Computed values

[DFT (PBEsol)] ZrIr2Ga in I4/mmm: elastic Debye temperature = 315.3 K
[MACE-MPA-0+D3(BJ) (machine-learned potential)] K₄CuP₂S₈ in #2: energy of formation = -0.91 eV/atom
[HSE06 hybrid DFT] WAs2 in P63/mmc: elastic constant C44 = 70.36 GPa, Poisson's ratio (Hill average) = 0.292, longitudinal speed of sound in a polycrystal = 4.649 km/s, transverse speed of sound in a polycrystal = 2.518 km/s, elastic Debye temperature = 314.1 K
[PET-MAD-S 1.6+D3(BJ) (machine-learned potential)] CsKSeF₆ in #149: elastic constant C44 = 7.26 GPa, Poisson's ratio (Hill average) = 0.388, longitudinal speed of sound in a polycrystal = 2.645 km/s, transverse speed of sound in a polycrystal = 1.133 km/s, elastic Debye temperature = 135.8 K
[GFN1-xTB (tight binding)] Si₅C₃Ge₂ in #119 (remark: without LO-TO splitting): top optical phonon = 590 cm-1
[DFT (PBEsol)] Sr3Al2As4 in C2/c, at 1 GPa: lowest optical phonon at the zone centre (negative if imaginary) = 55.98 cm⁻¹
[RPA@PBEsol] inverse perovskite Sc₃InN (remark: doubtful: it includes the strain energy of another functional's geometry): energy of formation = -1.16 eV/atom
[DFT (PBEsol)] Heusler TaCo₂Al, -1.5% uniaxial strain along [110]: volume = 12.7 Å³/atom
[rVV10] Ga₂AlN₃ in #156, +1.5% uniaxial strain along [0001]: volume = 11.7 Å³/atom
[r2SCAN meta-GGA] ordered Na₂ZrSe₁.₅S₁.₅ in #8 (remark: without LO-TO splitting): top optical phonon = 414 cm-1
[r2SCAN meta-GGA] Ga2S3 in Imm2 (remark: doubtful: two programs disagree under PBEsol): mean lattice thermal conductivity at 300 K = 13.63 W/(m K), mean lattice thermal conductivity at 300 K with a single isotope of each element = 13.90 W/(m K)
[DFT (PBEsol)] HgZn3SeTeS2 in Pmm2: volume = 23.3 Å³/atom
[PBEsol+DMFT] C38-type manganese aluminum germanide, at 5 GPa: largest lasting moment of a d shell in the paramagnet = 1.989 μB, largest instantaneous moment of a d shell = 2.600 μB
[SCAN+rVV10] In₂SeBrCl₃ in #42: energy of formation = -0.68 eV/atom
[optB88-vdW] Rh2CuAl5 in Pm: density of states within about 0.2 eV of the Fermi level = 0.273 states/eV per atom
[r2SCAN meta-GGA] SrSnV₂O₈ in #164, -3% biaxial strain in the (11-20) plane (remark: without LO-TO splitting): top optical phonon = 994 cm-1
[HSE06 hybrid DFT] MnFe₂Al₃ in #123, at 12 GPa (remark: doubtful: the run may have ended in a false, metastable or unconverged electronic or spin state): lowest optical phonon at the zone centre (negative if imaginary) = -157.0 cm⁻¹
[r2SCAN meta-GGA] inverse Heusler Mn₂RuSn, -0.5% biaxial strain in the (111) plane: density of states within about 0.2 eV of the Fermi level = 0.305 states/eV per atom, mean Fermi velocity = 5.061 10⁵ m/s, spin polarisation near the Fermi level = 74.04 %, largest spin moment on one atom = 3.995 μB, energy relative to the unstrained cell = 0.784 meV/atom, mean in-plane stress, positive in tension = -1.653 GPa
[PET-OMAD-S (machine-learned potential)] VTa₂NbC₄ in #47: volume = 10.5 Å³/atom
[GFN1-xTB (tight binding)] ordered Sn₀.₃₇₅Ge₀.₆₂₅ in #25: lowest optical phonon at the zone centre (negative if imaginary) = 24.29 cm⁻¹
[DFT (PBEsol)] Cs₂PdClBr₃ in #38 (remark: without LO-TO splitting): top optical phonon = 304 cm-1
[optB88-vdW] 4H-Ag in P63/mmc, +1% biaxial strain in the (0001) plane (remark: doubtful): energy relative to the unstrained cell = 2.048 meV/atom
[r2SCAN+D4] argyrodite Li₆PO₅Cl (remark: without LO-TO splitting): top optical phonon = 1044 cm-1
[DFT-LDA] NiCuP₂ in #164 (remark: doubtful: it includes the strain energy of another functional's geometry): energy of formation = -0.26 eV/atom
[DD-r2SCANH] ordered In₀.₂₅Al₀.₇₅N in #160: calculated smallest direct gap = 3.128 eV
[CHGNet 0.3.0 (machine-learned potential)] ZnO (zinc oxide) in #131: volume = 12.3 Å³/atom; vs measured: ZnO (P63mc): volume 11.90 Å³/atom (293 K, diffraction)
[DFT (PBEsol)] Mg3Hf3Ni5Pd in Cmm2: bulk modulus = 105 GPa
[HSE06 hybrid DFT] B₄NAs₂Bi in #82 (remark: without LO-TO splitting): top optical phonon = 826 cm-1
[HISS] NiCu2Al in P4/mmm: calculated band gap = 0.00 eV
[r2SCAN meta-GGA] ordered Mg₀.₂Hg₀.₄Zn₀.₄Se in #44: lowest optical phonon at the zone centre (negative if imaginary) = 10.91 cm⁻¹
[DD-r2SCANH] zinc-blende MgSe in F-43m, +3% biaxial strain in the (110) plane, other dimensions held: calculated smallest direct gap = 4.066 eV; vs measured: unstrained MgSe (zinc blende, F-43m): band gap 4.05 eV (300 K)
[HSE06 hybrid DFT] BaIrAsO₆ in #149: calculated band gap = 1.67 eV